Computed values

In the lab, LaPb3 (Pm-3m) shows a formation enthalpy of -229 kJ/mol (give or take 0.022, at 300 K, by direct isoperibol calorimetry). With r²SCAN, we obtain for L12 LaPb3 (Pm-3m) (remark: doubtful: it includes the strain energy of another functional's geometry) an E_f of -0.56 eV atom⁻¹.